First-principles data

r2SCAN gives MnCoSi (space group P6₃/mmc, no. 194) (non-spin-polarized) a cell volume per atom of 10.6 Å³/atom. Experimentally, MnCoSi (Pnma) has a volume of 12.27 Å³/atom (diffraction). r2SCAN predicts that Cs₂Ni₃HfTe₆ (space group R3̄m, no. 166) has a cell volume per atom of 32.5 Å³/atom. r2SCAN0 gives Lu₂O₃ (space group C2/m, no. 12) a cell volume per atom of 12.9 Å³/atom. As measured, Lu2O3 (I213) has a volume of 13.94 Å³/atom (diffraction). r2SCAN predicts that Hg₂MoO₄ (space group P2/c, no. 13) has a cell volume per atom of 19.3 Å³/atom. r2SCAN+U+rVV10 predicts that NiO₂ (space group Pnma, no. 62) has a cell volume per atom of 8.9 Å³/atom. PBEsol predicts that Li₄RhAu₆Ge₆ (space group Im3̄m, no. 229) has a cell volume per atom of 16.5 Å³/atom. PBEsol predicts that Sr₁₆Ni₁₃H₄₈ (space group Fm3̄m, no. 225) has a cell volume per atom of 10.1 Å³/atom. r2SCAN predicts that AgBiS₂ (space group Pnma, no. 62) has a cell volume per atom of 25.3 Å³/atom. In experiments on AgBiS2 (P-3m1), the volume is 22.79 Å³/atom (diffraction). r2SCAN+rVV10 predicts that BeS (space group P42/mnm) has a cell volume per atom of 15.0 Å³/atom. r2SCAN predicts that LiCo₃Ni₄Si₁₄ (space group C2/m, no. 12) has a cell volume per atom of 12.3 Å³/atom. r2SCAN+rVV10 predicts that Sr2PH (space group P21/c) has a cell volume per atom of 24.5 Å³/atom. r2SCAN+rVV10 predicts that K2MnV2O7 (space group C2/c) has a cell volume per atom of 14.2 Å³/atom.